DFT results

B3LYP gives Al$_2$AsBi in P3m1, no. 156 (remark: doubtful: the run may have ended in a false, metastable or unconverged electronic or spin state) a theoretical bandgap energy of 0.0 eV. PBEsol gives the (110) surface of Mg4ZnO5 in I4/mmm (4.2 Å film) a theoretical bandgap energy of 2.4 eV. Experiment gives bulk AlAs (F-43m) a band gap of 2.17 eV (indirect, approximate). HSE06@PBE predicts that the (10-10) wurtzite AlAs surface in P6$_3$mc, no. 186 (film thickness 10.4 Å) has a theoretical bandgap energy of 2.2 eV. HSE06@PBE predicts that MgHg$_2$S$_3$ in P3m1, no. 156 has a theoretical bandgap energy of 1.2 eV. PBE+D3(BJ) gives ZnCd$_3$Cl$_6$Br$_2$ in P3m1, no. 156 a theoretical bandgap energy of 2.9 eV. HSE06@PBE gives a two-dimensional (2D) nanosheet of BiSbTe$_3$ a theoretical bandgap energy of 1.2 eV. HSE06@PBE gives the (11-20) surface of InGaPAs in R3m (8.3 Å film) a theoretical bandgap energy of 1.8 eV. HSE06@PBE predicts that the (111) surface of K2S in Fm-3m (16.6 Å film) has a theoretical bandgap energy of 3.1 eV. In the lab, bulk GaN (cubic, F-43m) shows a band gap of 3.3 eV. HSE06@PBE gives the (110) β-GaN surface (film thickness 8.1 Å) a theoretical bandgap energy of 2.8 eV. Experimentally, Hf0.5Ti0.5O2 (orthorhombic, Pbcn) has an optical gap of 3.42 eV (film, annealed, indirect allowed transition, XPS Hf:Ti 0.38:0.62, optical absorption). GLLB-SC predicts that ordered Hf$_{0.5}$Ti$_{0.5}$O$_2$ in I4$_1$/amd, no. 141 has a theoretical bandgap energy of 6.3 eV. GW (G₀W₀@PBEsol) predicts that InAlS$_3$ in R3c, no. 161 has a theoretical bandgap energy of 2.2 eV. PBE+D3 predicts that Hg$_2$PBr in R3m, no. 160 has a theoretical bandgap energy of 0.0 eV. HSE06@PBE predicts that Ga$_2$AsN in Cm, no. 8 has a theoretical bandgap energy of 1.2 eV. PBEsol predicts that the (010) Hf$_2$Nb$_3$ surface in Fmmm, no. 69 (film thickness 4.9 Å) has a theoretical bandgap energy of 0.0 eV. Measurements on bulk PbO (Pbcm) find a band gap of 2.7 eV (at an unstated temperature). HSE06@PBE gives a two-dimensional (2D) nanosheet of β-PbO (1 ML) a theoretical bandgap energy of 3.8 eV. Measurements on bulk PdSn (B31, Pnma) find a band gap of 0 eV (a metal, no gap). r2SCAN gives the (100) MnP-type PdSn surface (film thickness 9.1 Å) a theoretical bandgap energy of 0.0 eV.